Computed values

Crystal	System	Theory	Calculated band gap E_g [eV]	expt.
monoclinic InSe	isolated sheet, number of layers: 2	HSE06@PBE	2.11	InSe (R3m): band gap = 1.47 eV (nanostructure, 5 layers, 300 K, Photoluminescence)